At the MACE-MPA-0+D3(BJ) (machine-learned potential) level, cubic BaCaZr2O6 [Fm-3m] shows a mean atomic volume of 14.7 Å³ per atom.
Experiment gives unstrained AlN (P63mc) a volume of 10.43 Å³/atom (diffraction). According to MACE-MPA-0 (machine-learned potential), wurtzite AlN [P63mc] (+1% biaxial strain in the (0001) plane) has a mean atomic volume of 10.8 Å³ per atom.
Measurements on unstrained S (Fddd) find a volume of 25.52 Å³/atom (diffraction). According to r²SCAN+D4, trigonal sulfur [P3_121] (+1.6% biaxial strain in the (11-20) plane) has a mean atomic volume of 25.7 Å³ per atom.
At the CHGNet 0.3.0 (machine-learned potential) level, trigonal NbTa2O6 [P-3m1] (+2.4% biaxial strain in the (0001) plane) shows a mean atomic volume of 10.7 Å³ per atom.
At the MACE-MPA-0 (machine-learned potential) level, NiAuIn2 [P2/m] shows a mean atomic volume of 20.4 Å³ per atom.
At the MACE-MPA-0 (machine-learned potential) level, tetragonal Fe5Co3Pt2 [P4/mmm] (-2% biaxial strain in the (001) plane) shows a mean atomic volume of 12.5 Å³ per atom.
At the PET-OMat-S (machine-learned potential) level, rhombohedral Y3Au4 [R-3] shows a mean atomic volume of 22.7 Å³ per atom.
According to DFT-PBE, Na2O6BrCl [Cm] has a mean atomic volume of 16.1 Å³ per atom.